Calculations on Ni4Au [C2/m, No. 12] with r2SCAN meta-GGA yield a magnetic moment per atom of 0.60 Bohr magnetons per atom. With DFT (PBEsol), we obtain for Ni3Fe [I4/mmm, No. 139] a magnetic moment per atom of 1.12 Bohr magnetons per atom. When Ni3Fe (Pm-3m) is measured, the saturation moment per atom is 1.183 μB (magnetic induction). With SOGGA11, we obtain for Rh2AgCu3 [P4/mmm] a magnetic moment per atom of 0.13 Bohr magnetons per atom. Calculations on TiTe3 [P4/mmm] with r2SCAN+SOC yield a magnetic moment per atom of 0.49 Bohr magnetons per atom. Calculations on WNi3 [R-3m, No. 166] with r2SCAN meta-GGA yield a magnetic moment per atom of 0.49 Bohr magnetons per atom. Calculations on Ba3NiO4 [R-3c, No. 167] with HSEsol yield a magnetic moment per atom of 0.25 Bohr magnetons per atom. With HSEsol, we obtain for rhombohedral NiF3 [R-3c, No. 167] a magnetic moment per atom of 0.25 Bohr magnetons per atom. With r2SCAN+rVV10, we obtain for RuAu5 [Cmmm, No. 65] a magnetic moment per atom of 0.34 Bohr magnetons per atom. With DFT (PBEsol), we obtain for FeAgO4 [I-4] (on the lattice of RuAgO4) a magnetic moment per atom of 0.17 Bohr magnetons per atom. With OFR2, we obtain for FeCo4Mn [P6/mmm, No. 191] (+2.4% strain along [0001], no Poisson relaxation) (remark: doubtful) a magnetic moment per atom of 0.71 Bohr magnetons per atom. Calculations on Mn2OsSn [F-43m, No. 216] (in the Mn2FeSn lattice) with DFT (PBEsol) (remark: doubtful) yield a magnetic moment per atom of 0.51 Bohr magnetons per atom. Calculations on Mn2Rh2BiSb [P-4m2, No. 115] with r2SCAN meta-GGA yield a magnetic moment per atom of 1.26 Bohr magnetons per atom. With LAK, we obtain for Sc2Co3Pt [R-3m, No. 166] a magnetic moment per atom of 0.58 Bohr magnetons per atom. With rVV10, we obtain for MoWOF8 [Cm, No. 8] a magnetic moment per atom of 0.18 Bohr magnetons per atom. Calculations on La6IrO12 [R-3, No. 148] (+1.6% strain applied along the [0001] axis) with DFT (PBEsol) yield a magnetic moment per atom of 0.16 Bohr magnetons per atom. Calculations on Co3Ga2Ge [Cmmm, No. 65] (+1.2% shear, axes [100] and [001]) with r2SCAN meta-GGA yield a magnetic moment per atom of 0.32 Bohr magnetons per atom.